At the PBE+D3(BJ) level, monoclinic ScSb3Se2Te4 [Pm] shows a hole effective mass (harmonic mean over directions) of 0.135 mₑ.
According to DFT (PBEsol), ferroelectric LiTaO3 [R3c] (+1.2% biaxial strain in the (0001) plane) (remark: without LO-TO splitting) has a highest phonon wavenumber at q = 0 (without LO–TO splitting) of 900 cm^-1.
At the LDA (VWN) level, rhombohedral HfLi8O6 [R-3] shows a computed energy gap of 5.32 eV.
According to HSEsol, tetragonal GaIn2As3 [I-4m2] (biaxially strained by -1.2% in the (001) plane) has a computed min. direct gap of 0.553 eV.
According to DFT (PBEsol), rhombohedral Fe2BiTiO6 [R3] (biaxially strained by +2% in the (0001) plane) (remark: doubtful: the average over energy may be far from the value at the Fermi level itself, and can even change the other way) has an average DOS within approximately ±0.2 eV of the Fermi level of 0.769 states/eV per atom.
According to DFT (PBEsol), phenacite-type germanium(IV) nitride has a minimum optical phonon frequency ω_min at the Γ point (imaginary modes negative) of 105.4 cm^-1.
At the r2SCAN meta-GGA level, monoclinic HfAl4GeSi2O14 [Cm] (remark: doubtful) shows a hole effective mass (harmonic mean over directions) of 3.019 mₑ.
At the PBE+D3(BJ) level, trigonal ZrHf2Se6 [P-3m1] (biaxially strained by -1% in the (0001) plane) shows a strain energy of 2.282 meV per atom and an average in-plane stress (tensile positive) of -1.446 GPa.
At the r2SCAN meta-GGA level, Sn4C3Ge [P-43m] shows an arithmetic mean of the Voigt and Reuss shear moduli of 63.13 GPa, a Young's modulus (Voigt–Reuss–Hill average) of 157.2 GPa, a single-crystal elastic constant C11 of 162.8 GPa, a single-crystal elastic constant C12 of 72.66 GPa, a single-crystal elastic constant C44 of 79.13 GPa and a Poisson's ratio (Hill) of 0.245.
At the DFT-LDA level, trigonal CrRe2 [P-3m1] (biaxially strained by +1.2% in the (10-10) plane) shows a computed energy gap of 0.00 eV.
At the DFT (PBEsol) level, β-Cu2HgI4 [I-42m] (+2.4% uniaxial strain along [110], other dimensions held) shows a computed min. direct gap of 0.548 eV. Measurements on Cu2HgI4 (I-42m) find a band gap of 1.96 eV (film, optical measurement).
At the WC level, orthorhombic Sn2CuAuAg4 [Amm2] shows an average DOS within approximately ±0.2 eV of the Fermi level of 0.269 states/eV per atom.
According to DFT (PBE), rhombohedral sodium lutetium sulfide (NaLuS2) [R-3m] has a cell parameter a of 3.904 Å, a unit cell dimension c of 20.03 Å, a theoretical density of 4.938 g/cm3 and an average nearest-neighbor distance ⟨d_NN⟩ of 2.755 Å. Measurements on it find a = 3.891 Å (X-ray diffraction).
At the DFT (PBE) level, monoclinic AlSc4YN6 [C2] shows a ΔH_f of -1.63 eV/atom.
At the PET-MAD-S 1.6 (machine-learned potential) level, Ba3S2Se [P-6m2] shows an arithmetic mean of the Voigt and Reuss shear moduli of 22.27 GPa, a Young's modulus (Voigt–Reuss–Hill average) of 56.68 GPa, a single-crystal elastic constant C11 of 66.72 GPa, a single-crystal elastic constant C12 of 27.38 GPa, a single-crystal elastic constant C13 of 26.39 GPa and a single-crystal elastic constant C33 of 81.61 GPa.
According to EAM (force field), trigonal ordered W0.5Mo0.5Al5 [P312] (under 8 GPa pressure) has a mean atomic volume of 15.5 Å³ per atom.
According to SevenNet-0 (machine-learned potential), tetragonal ordered SnS0.6Te0.4 [I4/mmm] has a minimum optical phonon frequency ω_min at the Γ point (imaginary modes negative) of -109.2 cm^-1.
At the WC level, hexagonal aluminium antimonide (AlSb) [P6_3/mmc] (remark: doubtful: it includes the strain energy of another functional's geometry) shows an E − E_ZB of 132.6 meV per atom.
According to DFT (PBEsol), EuBi3 [P4/mmm] (+0.75% biaxial strain in the (001) plane) has a computed energy gap of 0.00 eV.
At the r2SCAN meta-GGA level, tetragonal strontium dicarbide (remark: without LO-TO splitting) shows a highest phonon wavenumber at q = 0 (without LO–TO splitting) of 1904 cm^-1. As measured, SrC2 (I4/mmm) has a highest zone-centre phonon of 1850 cm⁻¹ (powder).
At the PBE0@PBE level, trigonal AlNO4 [P3_121] (strained +3% in shear between [0001] and [1-100]) shows a computed energy gap of 8.59 eV.
According to DFT (PBEsol), hexagonal AlHf [P-6m2] ([1-100] axis strained uniaxially by +1%) has a cell parameter a of 3.043 Å, a unit cell dimension c of 4.813 Å, a theoretical density of 8.910 g/cm3, an average nearest-neighbor distance ⟨d_NN⟩ of 2.971 Å, a shortest Hf nearest-neighbour distance of 2.971 Å and a d_max from Hf to its first coordination shell of 3.043 Å. As measured, unstrained AlHf (Cmcm) has a density of 9.042 g/cm³ (X-ray).
According to SevenNet-l3i5 (machine-learned potential), rocksalt titanium mononitride ([001] axis strained uniaxially by +2%) has a strain energy of 4.498 meV per atom and a uniaxial normal stress (compression negative) of 7.351 GPa.
At the r²SCAN+rVV10 level, bcc Fe [Im-3m] shows a total magnetic moment per atom of 2.62 μB per atom. In experiments on it, the saturation moment per atom is 2.221 μB.